Crystal, Symmetry, System, Theory, Remark, Highest Γ-point phonon frequency [1/cm], lab value
Ba2CuO3, Immm, -, PBEsol, without LO-TO splitting, 469, -
CN, #58, "(010) plane strained biaxially by -4.5%, remaining dimensions unchanged", HISS, without LO-TO splitting, 1627, "unstrained CN (Pbca): highest zone-centre phonon 2340 cm⁻¹ (20 K, Raman spectroscopy)"
double perovskite Ba2ScTaO6, -, -, PBEsol, without LO-TO splitting, 809, -
MgFePt2, P4/mmm, -, PBEsol, without LO-TO splitting, 307, -
Hf3Pd, P4/mmm, -, optPBE-vdW, without LO-TO splitting, 151, -
HfZrS2Se2, #8, "[010] axis strained by +3%, remaining dimensions unchanged", r2SCAN+D3(BJ), without LO-TO splitting, 300, -
Ge4SnS3Se2, #44, -, PBEsol, without LO-TO splitting, 251, -
Ga3Al2N3Sb2, #160, -, r2SCAN, without LO-TO splitting, 758, -
InAl3SbAs3, #6, -, PET-MAD-S 1.6 (machine-learned potential), without LO-TO splitting, 351, -
CdHgSTe, #8, +1.2% [010]/[001] shear strain, PBEsol, without LO-TO splitting, 274, -
InSbO3, #160, pressure: 1.5 GPa, r2SCAN, without LO-TO splitting, 696, -
SrZrPd2, P4/mmm, -0.5% biaxial strain in the (001) plane, HSE06, without LO-TO splitting, 176, -
ReMoB2, #38, -, PBEsol, without LO-TO splitting, 712, -
Ti2RuSi2, #71, -, PET-OMat-S (machine-learned potential), without LO-TO splitting, 495, -
BaSbAsO6, #149, pressure: 16 GPa, SevenNet-l3i5+D3(BJ) (machine-learned potential), without LO-TO splitting, 761, -
GeSiO4, #65, +1.5% [001]/[100] shear strain, r2SCAN, without LO-TO splitting, 906, -
NaRhTe2, #166, -, r2SCAN, without LO-TO splitting, 198, -
LuO3, Cmcm, -, r2SCAN, without LO-TO splitting, 1188, -
TiTaZnC, #160, -, PET-MAD-S 1.6 (machine-learned potential), without LO-TO splitting, 669, -
GaNbO4, #12, -, HSE06, without LO-TO splitting, 938, -
Rh2PdAl, #123, in the unit cell of Rh2CuAl, HISS, without LO-TO splitting, 318, -
Al3B2P5, #160, -, PET-MAD-S 1.6 (machine-learned potential), without LO-TO splitting, 709, -
W2N, #194, "(0001) plane strained biaxially by +1.6%, remaining dimensions unchanged", PBEsol, without LO-TO splitting, 546, -
SrCaAsBr, #160, -, PET-MAD-S 1.6+D3(BJ) (machine-learned potential), without LO-TO splitting, 209, -
AlB3P3As, #6, -, GFN1-xTB (tight binding), without LO-TO splitting, 711, -
TiPtSi, #216, pressure: 4 GPa, r2SCAN, without LO-TO splitting, 307, -
CoNiAl2, #123, -, PBEsol, without LO-TO splitting, 385, -
RbLiCl2, P4/nmm, +0.8% uniaxial strain along [001], r2SCAN, without LO-TO splitting, 391, -
LaCuO3, #40, -, PBEsol, without LO-TO splitting, 651, -
K2Al2Se3Te, C2, -, PBEsol, without LO-TO splitting, 372, -
Ag2ZnSiS2Se2, C2, -, MACE-MPA-0 (machine-learned potential), without LO-TO splitting, 449, -
AuPdCuSn, I-4m2, -, r2SCAN, without LO-TO splitting, 162, -